First-principles data

compound & space group & case & method & remark & result & expt. \\
\hline
C6N6Se3 & P21 & at 2 GPa & rVV10 & - & computed direct band gap 0.640 eV & - \\
Sr$_2$GaO$_3$Br & P4/nmm, no. 129 & pressure: 9 GPa & PBEsol & - & computed direct band gap 3.315 eV & - \\
Ba$_2$LaTaO$_6$ & R-3, no. 148 & - & DD-r²SCANH & - & computed direct band gap 6.033 eV & - \\
NbVO5 & P4/nmm & +2% uniaxial strain along [001], other dimensions held & GW (G0W0@r²SCAN) & - & computed direct band gap 3.257 eV & - \\
Sr$_3$Sb$_2$P & P-62m, no. 189 & - & r2SCAN & - & computed direct band gap 1.100 eV & - \\
Rb2KAu3Sb2 & R-3m & on the lattice of Rb2KAg3Sb2 & HSE06 & - & computed direct band gap 1.881 eV & - \\
Mg$_6$NAsBi$_2$ & Fm-3m, no. 225 & - & ωB97X & - & computed direct band gap 4.109 eV & - \\
SrGaF$_5$ & Immm, no. 71 & - & HSE06 & - & computed direct band gap 8.275 eV & - \\
ordered Cd$_{0.2}$Hg$_{0.2}$Zn$_{0.6}$Se & Imm2, no. 44 & +3% (001) biaxial strain & r2SCAN & - & computed direct band gap 0.938 eV & - \\
InAl$_5$P$_2$As$_4$ & P3m1, no. 156 & pressure: 1 GPa & HSE06 & - & computed direct band gap 1.998 eV; m$_h$* (harmonic average over directions) 0.310 m0 & - \\
Ag$_3$TlGa$_2$Te$_6$ & I-4, no. 82 & - & HSEsol & - & computed direct band gap 0.770 eV; m$_h$* (harmonic average over directions) 0.164 m0 & - \\
cubic inverse perovskite Ca$_3$GeO & - & pressure: 3 GPa & LAK & - & computed direct band gap 0.204 eV & Ca3GeO (Imma): optical gap 0.8 eV (from a Tauc plot for a direct gap, at room temperature, by diffuse reflectance, on a pressed powder) \\
LaTaN$_2$O & Fmmm, no. 69 & +3% axial strain in the [100] direction & r2SCAN & - & computed direct band gap 1.056 eV & unstrained LaTaN2O (alloy, Imma): band gap 2.0 eV (optical measurement) \\
SnGe2C3Si2 & P1 & +2.4% biaxial strain in the (001) plane & r²SCAN0 & - & computed direct band gap 1.263 eV & - \\
Al$_8$N$_4$AsP$_3$ & Cm, no. 8 & +0.75% axial strain in the [010] direction & BLYP & - & computed direct band gap 0.194 eV & - \\
Ga2Te3 & - & sheet, on the lattice of Sb2Te3 & PBEsol+D3 & doubtful: the gap is so narrow that the bands may be crossed or inverted & computed direct band gap 0.273 eV & - \\
ordered Mg$_{0.5}$Zn$_{0.5}$PbTe$_2$ & Pmm2, no. 25 & - & HSE06 & - & computed direct band gap 1.306 eV & - \\
PbCd$_2$Se$_2$Te & P3m1, no. 156 & - & HSE06 & - & computed direct band gap 1.124 eV & - \\
Mg4Zn2S3Te3 & P3m1 & at 3 GPa & PBEsol & - & computed direct band gap 1.465 eV & - \\
In$_2$GaBNP$_3$ & P1, no. 1 & - & r²SCAN0 & - & computed direct band gap 1.563 eV & - \\
ordered Mg$_{0.5}$Zn$_{0.5}$SnP$_2$O$_8$ & C2/m, no. 12 & +3% (001) biaxial strain & DD-PBE0 & - & computed direct band gap 6.111 eV & - \\
LiAlO$_2$ (lithium aluminate) & P6$_3$/mmc, no. 194 & - & MS2 & - & computed direct band gap 4.098 eV & - \\
FeSi-type RuGe & - & - & HSE06 & - & computed direct band gap 0.729 eV & band gap 0.15 eV (B20 cubic, ceramic, electrical resistivity) \\
Y$_2$C$_3$N$_6$ & R-3c, no. 167 & +1.2% (0001) biaxial strain & HSE06 & - & computed direct band gap 5.352 eV; elastic strain energy 1.194 meV atom⁻¹; direction-averaged in-plane stress σ$_{ip}$ (positive for tension) 1.155 GPa & - \\
PPbF$_7$ & P-1, no. 2 & - & LDA & - & computed direct band gap 5.527 eV & - \\
LaSH & P-6m2, no. 187 & pressure: 6 GPa & r2SCAN & - & computed direct band gap 2.805 eV & - \\
C$_8$H$_8$N$_4$O$_2$ & P2$_1$/c, no. 14 & pressure: 0.5 GPa & HSE06+D3 & - & computed direct band gap 5.670 eV & - \\
C$_{16}$F$_8$I$_2$ & P2$_1$/c, no. 14 & pressure: 2 GPa & TASK & - & computed direct band gap 2.432 eV & - \\
MgZn$_5$S$_3$Te$_3$ & P3m1, no. 156 & - & HSE06@PBE & - & computed direct band gap 1.302 eV & - \\
ordered Sr$_{0.5}$Ca$_{0.5}$Mg$_2$Al$_2$N$_4$ & P1, no. 1 & +1.5% (001) biaxial strain & HSE06 & - & computed direct band gap 3.580 eV; elastic strain energy 4.503 meV atom⁻¹; direction-averaged in-plane stress σ$_{ip}$ (positive for tension) 4.032 GPa & - \\
Si & P42/mnm & - & HSE06 & - & computed direct band gap 2.171 eV; median optical transition energy E$_{med}$ 4.791 eV; total energy with respect to the P43212 structure -51.43 meV atom⁻¹ & Si (phase not stated): smallest direct gap 3.4 eV (4.2 K, at the Γ point) \\
BaScLiTe$_3$ & P2$_1$/m, no. 11 & - & r²SCAN0 & - & computed direct band gap 2.165 eV & - \\